Computed values

Cd2SiO4 [Pbam]; SevenNet-l3i5 (machine-learned potential); enthalpy of formation -1.63 eV atom⁻¹
NaTaO3 [R3c]; rSCAN (remark: doubtful: it includes the strain energy of another functional's geometry); enthalpy of formation -2.93 eV atom⁻¹; vs experiment: NaTaO3 (orthorhombic perovskite, Pnma): formation enthalpy -1378 kJ/mol (powder, 298 K, oxide melt solution calorimetry with thermochemical cycle)